α-sodium aluminate [R-3m], neutral Na monovacancy, 52-site supercell by DFT-PBE → average displacement of first-nearest-neighbor atoms away from the defect site 0.054 Å, maximum host-atom displacement 0.140 Å
ordered InP0.2As0.4Sb0.4 [R3m] by PET-MAD-S 1.6 (machine-learned potential) → lowest optical-branch frequency at the BZ center (negative for an imaginary mode) 28.48 cm^-1
TlNa4Cl4Br [R-3m], (11-20)-oriented surface, 6.1 Å thin film by DFT-PBEsol → electron affinity (EA) 2.68 eV
Si2GeP3, 2D sheet by DFT (LDA) (remark: doubtful: the result may have an error that comes from the set-up or the analysis) → electron affinity (EA) 4.29 eV
TiNbMoSi6 [P2], neutral Mo vacancy, 36-atom cell by DFT-r2SCAN → average displacement of first-nearest-neighbor atoms away from the defect site -0.048 Å, maximum host-atom displacement 0.141 Å
Sn2S3Te [P3m1] by PBE+D3(BJ) → density of states N(E) averaged over approximately E_F ± 0.4 eV 0.266 states/eV per atom
ordered In0.5Ga0.5As0.5P0.5 [P3m1], (11-20)-oriented surface, 8.3 Å thin film by DFT-PBEsol (remark: doubtful: it includes the strain energy of another functional's geometry) → γ_surf 0.61 J m-2
Ta [Im-3m] by RPBE → volume 18.6 Å3/atom; vs observed: volume = 18.06 Å³/atom (diffraction)
ordered In2S2.5Se0.5 [C2], neutral Se-on-S antisite defect (site 3 of 3), 40-atom cell, μ_i = μ_i(pure element) by PET-OMat-S (machine-learned potential) → E_f 0.15 eV
C15 Mn2Zr [Fd-3m], neutral Mn-on-Zr antisite defect, 24-atom supercell, Zr-rich conditions by SevenNet-l3i5 (machine-learned potential) → E_f 1.97 eV
ordered Ga0.5Al0.5Bi [P1], P incorporated on the Bi sublattice (site 6 of 6), 1/12 substitution by DFT-PBE → substitution energy E_sub -0.68 eV
TaNb2TiSi4 [Pmm2], neutral Ti-on-Nb antisite defect (next to 6 Si and 4 Ti), 32-atom cell, μ_i = μ_i(pure element) by optB88-vdW (remark: doubtful: it includes the strain energy of another functional's geometry) → E_f -0.26 eV
iron(II) iodide (FeI2), 2D sheet, at an in-plane biaxial strain of +0.5% by PW91 (remark: not the ground state) → density of states N(E) averaged over approximately E_F ± 0.4 eV 0.964 states/eV per atom, spin polarization around the Fermi energy -97.80 %, maximum local spin moment 3.298 μB
WSiC2 [P63mc] by PET-OMat-S (machine-learned potential) → lowest optical-branch frequency at the BZ center (negative for an imaginary mode) 58.69 cm^-1
Hf2LaKO6 [Imm2], (100)-oriented surface, 5.9 Å thin film by HSEsol → IP 6.31 eV
ordered Sn0.5Ge0.5O2 [P-42_1m], (001)-oriented surface, 18.3 Å thin film by PBE+D3(BJ) (remark: doubtful: it includes the strain energy of another functional's geometry) → γ_surf 2.40 J m-2